1. Mo3Re2C (space group P4132): DFT-PBEsol calculated energy gap 0.00 eV
2. triclinic Bi4Nb10TcTeO36 (space group P1): hybrid DFT (HSE06) calculated energy gap 2.48 eV
3. hexagonal magnesium monosulfide (MgS) (space group P63/mmc): hybrid DFT (HSE06) calculated energy gap 4.12 eV
4. orthorhombic ZnF2·H2O (space group Cmcm): hybrid DFT (HSE06) calculated energy gap 6.21 eV
5. tetragonal Ca3EuSe2S2 (space group I4/mmm): r²SCAN+rVV10 calculated energy gap 0.00 eV
6. Pb3CdBr8 (space group P63mc): HSE06+D3 calculated energy gap 3.68 eV
7. trigonal ScIn2(BO3)3 (space group P-3c1): hybrid DFT (HSE06) calculated energy gap 5.40 eV
8. tetragonal Li3Ir3In2 (space group P-4m2): hybrid DFT (HSE06) calculated energy gap 0.00 eV
9. monoclinic Ca2Sb2O5 (space group P21/m): hybrid DFT (HSE06) calculated energy gap 3.42 eV
10. monoclinic Ni2Mn5O12 (space group P2/m): r²SCAN+U calculated energy gap 1.30 eV
11. AgAlI4 (space group P-42c): hybrid DFT (HSE06) calculated energy gap 3.92 eV
12. tetragonal MgIn2 (space group I4/mmm): r²SCAN+rVV10 calculated energy gap 0.00 eV
13. cubic Sm3Al3V2O12 (space group Ia-3d): hybrid DFT (HSE06) (remark: 4f levels left out) calculated energy gap 3.19 eV
14. Be4GeN4 (space group P42/nmc): hybrid DFT (HSE06) calculated energy gap 4.33 eV
15. tetragonal LuPaO4 (space group P42/mmc): hybrid DFT (HSE06) calculated energy gap 4.19 eV
16. Ba2NbAs3 (space group Pnma): hybrid DFT (HSE06) calculated energy gap 0.86 eV
17. rhombohedral ordered Mg0.25Cd0.75O (space group R-3m): hybrid DFT (HSE06) calculated energy gap 1.70 eV
18. orthorhombic calcium metavanadate (CaV2O6) (space group Pbcn): hybrid DFT (HSE06) calculated energy gap 3.83 eV
19. MgZnBeTe3 (space group P31): hybrid DFT (HSE06) calculated energy gap 3.13 eV
20. rhombohedral SbB3O6 (space group R3): DFT (r2SCAN) calculated energy gap 5.44 eV
21. monoclinic MgCdPtO4 (space group Cc): hybrid DFT (HSE06) calculated energy gap 2.99 eV
22. rhombohedral KSmTe2 (space group R-3m): DD-r²SCANH (remark: 4f levels left out) calculated energy gap 2.31 eV
23. Cd6Te5S (space group P31m): DD-r²SCANH with spin-orbit coupling calculated energy gap 1.57 eV
24. tetragonal BeGeN2 (space group P-4m2): hybrid DFT (HSE06) calculated energy gap 4.36 eV [lab value: BeGeN2 (Pmc21): band gap = 4.9 eV (powder, diffuse reflectance)]
25. orthorhombic GdBeAlO4 (space group Pnma): hybrid DFT (HSE06) calculated energy gap 6.36 eV
26. monoclinic Sr32Mg16AlP31 (space group Cm): LAK calculated energy gap 0.90 eV
27. trigonal Sr5LaAlHf3Ge2O18 (space group P3): hybrid DFT (HSE06) calculated energy gap 6.41 eV
28. triclinic Gd16Si8O39 (space group P1): DFT (r2SCAN) calculated energy gap 2.73 eV
29. monoclinic NaGeTaO5 (space group C2/c): B3LYP calculated energy gap 5.44 eV
30. trigonal LaInTeO6 (space group P-31c): hybrid DFT (HSE06) calculated energy gap 4.77 eV
31. orthorhombic niobium disilicide (NbSi2) (space group Cmcm): DFT (r2SCAN) calculated energy gap 0.00 eV [lab value: NbSi2 (P6222): band gap = 0 eV (a metal, no gap)]
32. orthorhombic Sc3Ta2Pb2B8 (space group Pmmm): DFT (r2SCAN) calculated energy gap 0.00 eV